DFT results

Compound	Space group	System	Functional	Result	expt.
WPt<sub>3</sub>Cu<sub>2</sub>	P4/mmm	-	r²SCAN	a-axis length 2.784 Å; c lattice constant 10.93 Å; ρ 17.57 g/cc; mean nearest-neighbour distance 2.661 Å; minimum nearest-neighbour distance 2.616 Å	-
NiCu<sub>6</sub>Al	P4/mmm	-	r²SCAN	a-axis length 3.616 Å; c lattice constant 7.075 Å	-
GdAg<sub>2</sub>	I4/mmm	Y on the Gd site, 1 in every 9 substituted	GGA-PBEsol	a-axis length 3.688 Å; c lattice constant 9.233 Å; average bond length at the dopant site (10 nearest neighbors) 3.041 Å; change in average atomic volume -0.245 %	-
AuZn<sub>4</sub>Ga	P4/mmm	-	r²SCAN	a-axis length 3.452 Å; c lattice constant 7.800 Å; ρ 9.440 g/cc; mean nearest-neighbour distance 2.583 Å; minimum nearest-neighbour distance 2.557 Å	-
TiHfCN	Pmm2	-	r²SCAN	a-axis length 3.154 Å; b lattice parameter 4.432 Å; c lattice constant 6.326 Å	-
Mg<sub>2</sub>ZrTiN<sub>4</sub>	P2/m	Sc on the Zr site, 1 in every 4 substituted	r²SCAN	a-axis length 5.357 Å; b lattice parameter 3.111 Å; c lattice constant 5.387 Å; average bond length at the dopant site (6 nearest neighbors) 2.189 Å; change in average atomic volume -0.599 %	-
La5Ag3	P4/mmm	-	r²SCAN	a-axis length 3.845 Å; c lattice constant 16.19 Å	-
AgCu<sub>2</sub>Cl<sub>4</sub>	P-42m	Hg on the Cu site, 1 in every 8 substituted	GGA-PBEsol	a-axis length 5.264 Å; c lattice constant 5.887 Å; average bond length at the dopant site (4 nearest neighbors) 2.516 Å; change in average atomic volume 3.062 %	-
tetragonal Nb<sub>4</sub>N<sub>3</sub>	-	Mg on the Nb site (5-fold site), Mg doping level: 12.5%	r²SCAN	a-axis length 4.386 Å; c lattice constant 8.596 Å; average bond length at the dopant site (5 nearest neighbors) 2.156 Å; change in average atomic volume -0.661 %	-
Ni<sub>2</sub>GeO<sub>4</sub>	Fd-3m	Mn on the Ge site, 1 in every 8 substituted	r²SCAN	a-axis length 8.223 Å; average bond length at the dopant site (4 nearest neighbors) 1.861 Å; change in average atomic volume 0.040 %	-
FeAl<sub>6</sub>	Cmcm	-	r²SCAN	a-axis length 7.372 Å; b lattice parameter 6.404 Å; c lattice constant 8.667 Å; ρ 3.534 g/cc; mean nearest-neighbour distance 2.470 Å; average distance d<sub>avg</sub> from Al to the 11 nearest atoms 2.740 Å	a = 7.437 Å (diffraction, on the paper's own axes), density = 3.45 g/cm³ (orthorhombic)
AsP<sub>3</sub>	-	Pb on the As site in a sheet, 1 in every 12 substituted	HSE	a-axis length 3.304 Å; b lattice parameter 5.828 Å; out-of-plane distance between the outermost atoms 2.024 Å; average bond length at the dopant site (3 nearest neighbors) 2.795 Å; areal strain based on area per atom -0.029 %	-
Pd<sub>2</sub>InF<sub>8</sub>	C2/m	-	r²SCAN	a-axis length 9.014 Å; b lattice parameter 6.864 Å; c lattice constant 4.926 Å	-
Pt3NiCuAl3	R3	Pd substituting for Ni, 1 in 4	r²SCAN	a-axis length 6.771 Å; c lattice constant 8.433 Å; average bond length at the dopant site (13 nearest neighbors) 2.780 Å; change in average atomic volume 0.887 %	-
FePt<sub>2</sub>Ni	P4/mmm	-	GGA-PBEsol	a-axis length 3.812 Å; c lattice constant 3.634 Å	a = 3.871, c = 3.635 Å (ferronickelplatinum)
TaMnCo<sub>2</sub>	Fm-3m	-	r²SCAN	a-axis length 5.950 Å; ρ 11.15 g/cc; mean nearest-neighbour distance 2.577 Å; average distance d<sub>avg</sub> from Ta to the 8 nearest atoms 2.577 Å	-